Simulation summary

PBEsol gives Cu6ZnGe (P-6m2) a volume of 12.0 A^3/atom.
PBE gives rock salt gallium nitride (-3% isotropic strain within the (001) plane) a volume of 9.5 A^3/atom. Experimentally, unstrained GaN (P63mc) has a volume of 11.52 Å³/atom (diffraction).
PBE gives GeTa2C2Sn (P3m1) (+1% isotropic strain within the (0001) plane) a volume of 17.6 A^3/atom.
MACE-MPA-0 (machine-learned potential) predicts that ordered Mg0.75Cd0.25O (Pm-3m) has a volume of 11.0 A^3/atom.
SevenNet-0 (machine-learned potential) gives CuZr (Pm-3m) a volume of 17.5 A^3/atom.
r2SCAN+D3(BJ) predicts that MgZnNBr (R3m) has a volume of 14.7 A^3/atom.
PET-OMAD-S+D3(BJ) (machine-learned potential) gives B2NP (Cmm2) (under 1.5 GPa pressure) a volume of 11.6 A^3/atom.
PBEsol gives ZrWMo2N4 (P2/m) (under 4.5 GPa pressure) a volume of 10.2 A^3/atom.